Computed values

compound; space group; functional; cell volume per atom [Å^3/atom]; measured
Nb2Sn5; P4/mbm; r²SCAN+rVV10; 22.3; -
HfGeTe; P4/nmm; DFT (r2SCAN); 21.4; volume 21.22 Å³/atom (diffraction)
Mg3Pd2Au2; I4/mmm; DFT (r2SCAN); 16.5; -
CdTa(BF4)F6; P21/c; DFT (r2SCAN); 13.2; -
Sr3Sc2O5Cl2; I4/mmm; r²SCAN+rVV10; 16.4; -
BaNi; P63/mmc; DFT (PBE); 27.8; -
Nd3N2SeBr; Pnma; r²SCAN+rVV10; 24.3; -
CaSiSe3; P21/c; r²SCAN+rVV10; 26.7; -